Calculated properties

According to revPBE, a (110) slab of TiS2 (titanium sulfide) [I-42d, tetragonal] (t_film = 9.6 Å) (remark: doubtful: the cells may differ in a second way, such as a distortion that only some of them made, so their differences needn't come from the stated change) has an ionization potential of 6.4 eV.
At the HSE06@PBE level, an atomically thin sheet of SnPtS2Se2 [Pm, monoclinic] (layer count 2) (remark: doubtful) shows an ionization potential of 5.8 eV.
At the GGA-PBE level, a (010) slab of Ta2O5 (tantalum oxide) [Pmmn, orthorhombic] (t_film = 6.5 Å) shows an ionization potential of 5.4 eV.
According to r²SCAN, the (11-20) surface of MgZnO2 [R-3m] (7.5 Å film) has an ionization potential of 4.9 eV.
At the r²SCAN+rVV10 level, a sheet of BiSbTe3 [C2/m] (2 layers) shows an ionization potential of 4.9 eV.
At the HSE03 level, a (001) film of CsI (about 8 Å thick, with Rb for the outermost Cs) shows an ionization potential of 6.2 eV.
According to rSCAN, an atomically thin sheet of PtPBr [P3m1, trigonal] (1-layer-thick film) (remark: doubtful) has an ionization potential of 5.9 eV.
At the GGA-PBEsol level, a (110) slab of 3C-GaP (t_film = 5.8 Å) shows an ionization potential of 5.4 eV. As measured, it has an ionisation energy of 5.95 eV ((110) face).
According to WC, a (110)-oriented slab of BP (ca. 10 Å thick) has an ionization potential of 5.6 eV.
At the PBE+D3(BJ) level, the (11-20) surface of In2BAs3 [P3m1] (6.1 Å film) shows an ionization potential of 4.5 eV.
At the GGA-PBE level, an atomically thin sheet of MoSeTe (remark: doubtful) shows an ionization potential of 5.1 eV.
At the r²SCAN+rVV10 level, an atomically thin sheet of TiSnS4 (titanium tin sulfide) [P2/m, monoclinic] (1-layer-thick film) shows an ionization potential of 6.7 eV.